DFT results

Crystal & Space group & Case & Theory & Volume [Å³/atom] & observed \\
\hline
CN$_3$Ti$_4$ & C2/m, no. 12 & ε_[100] = +1.6%, uniaxial & GFN1-xTB (tight binding) & 9 & - \\
CuGaSSe & Cc, no. 9 & (100)-plane biaxial strain: +1.2% & AM05+U & 20 & - \\
AuCuSn$_8$ & C222, no. 21 & - & r²SCAN & 25 & - \\
wurtzite CdS & P63mc & +0.8% biaxial strain in the (0001) plane & PBE & 26 & unstrained CdS (P63mc): volume = 25.12 Å³/atom (diffraction) \\
Pt$_2$Si & I4/mmm, no. 139 & (110)-plane biaxial strain: +1.6% & PBE & 16 & unstrained Pt2Si (I4/mmm): volume = 15.49 Å³/atom (diffraction) \\
Co2GaSn & P4/mmm & at 9 GPa & PBE & 13 & - \\
SSeSn$_3$Te & P3m1, no. 156 & - & PET-MAD-S 1.6 (machine-learned potential) & 29 & - \\
zinc blende SeZn & F$\bar{4}$3m, no. 216 & - & PET-OMat-S (machine-learned potential) & 24 & volume = 22.76 Å³/atom (diffraction) \\
IrO$_6$W & P4/mmm, no. 123 & - & PBEsol & 13 & - \\
Ti2TaWCo8 & P3m1 & - & PBE & 12 & - \\
Ba2TiTaO6 & P4/mmm & -1% biaxial strain in the (110) plane & PBEsol & 13 & - \\
Al$_2$Bi$_2$Ga$_2$Se$_9$ & Pbam, no. 55 & - & MACE-MPA-0 (machine-learned potential) & 29 & - \\
CsGaO$_6$Re$_2$ & P4/mmm, no. 123 & (001)-plane biaxial strain: -3% & PBEsol & 13 & - \\
MgOS & R3m, no. 160 & (0001)-plane biaxial strain: -0.8% & vdW-DF & 16 & - \\
CMg$_2$Na$_2$Se & Pmm2, no. 25 & - & PBEsol & 22 & - \\
stannite CuGaSe$_4$Zn$_2$ & I$\bar{4}$2m, no. 121 & - & PET-OMat-S (machine-learned potential) & 23 & - \\